Computed values

ScSbS3 (C2/m)
functional: LDA
average volume per atom: 20.2 Å3/atom

cadmium lead telluride CdPbTe2 (P4/mmm, #123), 4 GPa
functional: PET-OMat-S (machine-learned potential)
average volume per atom: 29.8 Å3/atom

iron nickel boride Fe3NiB4 (Pmn21, #31)
functional: SevenNet-0 (machine-learned potential)
average volume per atom: 7.9 Å3/atom

lithium strontium nitride Li4SrN2 (I41/amd, #141)
functional: PBEsol
average volume per atom: 13.6 Å3/atom

BSb (boron antimonide) (Fmm2, #42)
functional: rev-vdW-DF2
remark: doubtful
average volume per atom: 23.0 Å3/atom

Hf3ZrO8 (I-42m), -2.4% biaxial strain in the (100) plane
functional: PBE
average volume per atom: 10.9 Å3/atom

CsCl-type NbRu
functional: PET-MAD-S 1.6 (machine-learned potential)
average volume per atom: 15.9 Å3/atom
observed: volume 16.14 Å³/atom (diffraction)

tungsten tantalum silicide W3TaSi5 (Cm, #8)
functional: MACE-MPA-0 (machine-learned potential)
average volume per atom: 14.5 Å3/atom